cotunnite HfO₂ by PBEsol -> volume 9.8 Å³/atom [experiment: HfO2 (P21/c): volume 11.53 Å³/atom (diffraction)]